DFT results

ZnTlGaO4 (R3m); PET-MAD-S 1.6 (machine-learned potential); volume per atom: 12.2 A^3/atom
Hg2Zn2SeTe3 (Pm, No. 6), under biaxial strain of +2% in the (001) plane; PET-OMAD-S (machine-learned potential); volume per atom: 30.4 A^3/atom
YCuSe2 (P21/c, No. 14), under biaxial strain of -1.5% in the (100) plane; DFT (PBEsol); volume per atom: 20.0 A^3/atom
KIn2Ga (F-43m); PET-MAD-S 1.6 (machine-learned potential); volume per atom: 26.8 A^3/atom
LiTaS3 (R3c, No. 161); PET-OMAD-S+D3(BJ) (machine-learned potential); volume per atom: 17.8 A^3/atom
Al2Sc4InGaN8 (Cmmm, No. 65); DFT (PBEsol); volume per atom: 10.5 A^3/atom
VTaSi2 (Pmmm); SCAN; volume per atom: 14.1 A^3/atom
MnGa4 (Im-3m, No. 229); PBE+rVV10L; volume per atom: 17.4 A^3/atom
CoAl (cobalt aluminide) (R-3m, No. 166), magnetic moments reversed on every other (0001) plane; DFT (PBE); volume per atom: 12.4 A^3/atom
TaNbMo2Al12 (Pmmm, No. 47); r2SCAN meta-GGA; volume per atom: 15.3 A^3/atom
Ga3AlN4 (Cm, No. 8); PET-MAD-S 1.6 (machine-learned potential); volume per atom: 11.1 A^3/atom
cubic perovskite silver tantalate; CHGNet 0.3.0 (machine-learned potential); volume per atom: 12.8 A^3/atom [measured: AgTaO3 (R3c): volume 12.10 Å³/atom (diffraction)]